First-principles data

[HSEsol] ceria (CeO2), (111) face, 9.3 Å film: IP = 7.29 eV; vs measured: CeO2 (Fm-3m): ionisation energy = 7.7 eV (film, (111) face, photoelectron spectroscopy)
[TASK] ordered LiBa0.5Sr0.5Sb (P-3m1), (11-20) face, 7.2 Å film: IP = 3.38 eV
[PBEsol] ZrTi6Sb6 (P6/mmm): bulk modulus = 112 GPa
[r2SCAN] RuCo2PtAl4 (P4/mmm): density of electronic states g(E) within roughly 0.4 eV on either side of the Fermi level = 0.335 states/eV per atom
[r2SCAN] Cs4TeSeO8 (Cmmm): crystallographic density Dx = 5.777 g/cm3, mean nearest-neighbour distance = 2.152 Å, unit-cell edge length a = 5.684 Å, lattice parameter b = 15.41 Å, unit cell dimension c = 5.685 Å, average bond length from Te to its 6 closest atoms = 1.976 Å
[r2SCAN] H2CoO2 (P-3m1): density of electronic states g(E) within roughly 0.2 eV on either side of the Fermi level = 1.023 states/eV per atom, spin polarization near the Fermi level = -100 %, maximum local spin moment = 2.705 μB
[PBEsol] ZrPo (P63/mmc), (10-10) face, 9.8 Å film: WF = 3.63 eV
[r2SCAN] TiTaWAl (P4mm), (110) surface, 11.5 Å film: mean nearest-neighbour distance = 2.712 Å, extent of the slab's atomic coordinates along the surface normal = 9.655 Å, minimum atomic pair distance r_min = 2.644 Å